HfCoP in Pnma, (012) surface / PET-MAD / ΔE_ads of undissociated N2 (relaxed and computed with an ML potential): -1.71 eV
ZrGeTe3 in R3m, No. 160 / r2SCAN+rVV10 / net magnetic moment μ: 0.00 μB/atom
PbAu2U in P4/mmm, No. 123 / DFT-r2SCAN / ρ_calc: 14.77 g/cc / decomposition energy (negative if stable): 122 meV/atom / cohesive energy per atom: 4.02 eV per atom / total DOS at the Fermi energy: 0.55 per eV per atom
ZnPt2Cs in P6_3/mmc, No. 194, (0001)-oriented surface / DFT-PBE / E_surf: 0.29 J/m2
PtPr in Cmcm, No. 63 / DFT-PBEsol / ρ_calc: 11.68 g/cc / total DOS at the Fermi energy: 0.65 per eV per atom
TlAsF8 in P1, No. 1 / r2SCAN+rVV10 / formation energy from the elements: -2.15 eV per atom
beryllium silicon nitride in P4_12_12, No. 92 / DFT-r2SCAN / formation energy from the elements: -1.37 eV per atom
molybdenum Σ5(310) tilt boundary with boron as a segregated impurity / DFT-PBE / work per unit area to separate the interface into two free surfaces: 4.98 J/m2 / GB segregation energy: -3.55 eV per solute / grain boundary embrittling potency: -0.775 eV per solute / energy of segregation of the least tightly bound solute: -3.55 eV
HfK2O3 in Pnma, No. 62 / an optimally tuned hybrid with spin-orbit coupling / calculated bandgap energy: 6.48 eV
chalcopyrite cadmium silicon arsenide in I-42d, No. 122 / evGW0 from r2SCAN / smallest direct gap from eigenvalue self-consistent GW0: 1.55 eV [observed: band gap 1.6 eV]
magnesium germanium arsenide in I-42d, No. 122 / DFT-HSE06 / calculated bandgap energy: 1.51 eV
Li2SnTe3 in C2/m / r2SCAN+rVV10 / formation energy from the elements: -0.62 eV per atom
wurtzite aluminum arsenide / DD-r2SCANH with spin-orbit coupling / DD-r2SCANH minimum direct gap minus fundamental gap: 0.21 eV
SnS–50% SnSe solid solution with 10^19.04 cm⁻³ Tl doping, grown at 300 °C (anion share 1) / VASP (PBEsol) (remark: an upper limit) / log10 of the compensating charge concentration in cm⁻³: 12
MgLiF3 in R-3, No. 148 / DFT-r2SCAN / net magnetic moment μ: 0.00 μB/atom
SnEt3(NMe2), 300 °C / B3LYP-D3(BJ) / ETS(oxide): -0.62 eV / reaction energy on oxide: -0.79 eV
barium chromate in I-42m, No. 121 / r2SCAN+rVV10 / ρ_calc: 4.10 g/cc / decomposition energy (negative if stable): 61 meV/atom / cohesive energy per atom: 5.46 eV per atom [observed: BaCrO4 (phase not stated): density 4.498 g/cm³ (288 K, orthorhombic)]
crystal of GaSb grown at anion share 0.7 and a temperature of 400 °C, with zinc doping of 10^20.1 per cm³ / VASP (PBEsol with hybrid band edges) / log₁₀ of the free-hole density nh in cm⁻³: 20.10 / base-10 logarithm of the equilibrium solubility in cm⁻³: 20.07 / dopant supersaturation: 0.0156 eV
La3Ni2B2N3 in I4/mmm, (001) surface / learned potential, on a structure that it relaxed and DFT didn't / E_ads(H) (MLIP relaxation and energy): -0.26 eV / MLIP adsorption energy of CH3 (MLIP-relaxed structure): 0.66 eV / adsorption energy difference E_ads(H) − E_ads(CH3) from MLIP relaxations: -0.92 eV
boron arsenide in R3m, No. 160 / DFT-r2SCAN / formation energy from the elements: -0.10 eV per atom
Sc2LiCCl2 in P-3m1, No. 164, face: (0 0 1) / DFT-r2SCAN / contribution of {0001} to the surface area of the equilibrium crystal shape (ECS): 34 %
Li2WO4 in Fd-3m / DFT-r2SCAN / ρ_calc: 5.78 g/cc / decomposition energy (negative if stable): 19 meV/atom / cohesive energy per atom: 5.62 eV per atom
Ca2P2S6 in P2_1/c, No. 14 / r2SCAN (on a learned potential's structures, which DFT didn't relax again where its forces were small, with any size correction from that potential's own relaxations) / 3D percolation barrier for vacancy-mediated Ca migration: 1.69 eV
ZnPt5P in P4/mmm, No. 123 / DFT-r2SCAN / net magnetic moment μ: 0.00 μB/atom